Computed values

We ran DFT-HSE06 on CuNbO3 (R-3c) (+1% biaxial strain in the (0001) plane) and found that its calculated lowest direct bandgap is 1.405 eV. In experiments on unstrained CuNbO3 (C2/m), the smallest direct gap is 2.09 eV (powder, diffuse reflectance).
When MgZn6O7 (Imm2, No. 44) ((001) in-plane biaxial strain of +2%) is calculated with rigid-ion Morse (force field), the average volume per atom is 11.8 Å³/atom.
When AgAlPt3O8 (R3m, No. 160) is calculated with mBJ, the calculated lowest direct bandgap is 1.579 eV.
When CaLaMn2O6 (Fm-3m) is calculated with DFT-PBE, the electronic DOS in a window of about ±0.2 eV centered on the Fermi energy is 0.135 states/eV per atom and the maximum spin magnetic moment on a single atom is 3.034 Bohr magnetons. Experiment gives La0.5Ca0.5MnO3 (alloy, Pnma) an ordered moment of 4.16 μB (for Mn, 9 K, kinetically arrested ferromagnetic phase, field-cooled in 7 T, neutron diffraction).
When Ti2IrPtSi4 (Pm, No. 6) (+1.5% [010]/[100] shear strain) is calculated with vdW-DF-C09, the electronic DOS in a window of about ±0.2 eV centered on the Fermi energy is 0.443 states/eV per atom.
We ran PET-MAD-S 1.6 (machine-learned potential) on MgZn3O4 (Pm, No. 6) (+3% [100]/[001] shear strain) and found that its total energy per atom referenced to zero strain is 1.551 meV per atom and its shear stress is 1.305 GPa.
We ran DFT-r2SCAN on Pd8Pb3Si (P-6m2) and found that its density is 11.99 g/cm^3, its average nearest-neighbor distance is 2.628 Å, its unit cell dimension a is 4.522 Å, its lattice parameter c is 11.74 Å and its mean first-shell distance at the Pb site is 2.880 Å.
We ran DFT-r2SCAN on Na3Li2FeF8 (R-3m, No. 166) and found that its net spin moment is 0.36 μB/atom.
When GaAlB2N4 (P3m1, No. 156) (under 8 GPa pressure) is calculated with DFT-r2SCAN, the calculated energy gap is 1.58 eV.
We ran DFT (LDA) on YSc2N3 (C2/m, No. 12) (remark: doubtful: it includes the strain energy of another functional's geometry) and found that its formation enthalpy is -2.16 eV/atom.
We ran DFT-PBE on ZrSi2O6 (C222, No. 21) (remark: doubtful) and found that its m_h* (harmonic average over directions) is 2.012 m_0.
When Mn2FeZnC (P4/mmm) (+1.6% uniaxial strain along [001]) is calculated with DFT-PBE, the calculated energy gap is 0.00 eV.